compound; space group; case; experiment; method; remark; result
green phase BaHo₂CuO₅; -; geometry optimized with r2SCAN; -; PBEsol+U; on the structure from r²SCAN, of the electrons alone, at long wavelengths; "refractive index 2.28; birefringence 0.171"
chalcopyrite CuGaS₂; -; -; highest zone-centre phonon = 372 cm⁻¹ (chalcopyrite, Raman spectroscopy); r2SCAN+D4; without LO-TO splitting; top optical phonon 368 cm-1
wolframite-type MnWO₄; -; -; -; HSE06, corrected for spin-orbit coupling; -; calculated band gap 3.51 eV
Heusler Pd₂ZrIn; -; -; -; DFT-r2SCAN; -; energy of formation -0.75 eV/atom
rhombohedral AgAsSe₂; R3̄m; geometry optimized with r2SCAN; AgAsSe2 (rocksalt (B1), Fm-3m): band gap = 0.9 eV; an optimally tuned hybrid with spin-orbit coupling; -; calculated least direct gap 0.98 eV
Ir3Ge7-type Mo₃Sb₇; -; -; -; LAK; -; energy of formation 0.09 eV/atom
WB4; P63/mmc; -; -; rVV10; -; "lattice constant a 2.966 Å; lattice constant c 11.037 Å"
zinc-blende BN; -; -; a = 3.616 Å (cubic, 300 K); r2SCAN+D3; -; lattice constant a 3.601 Å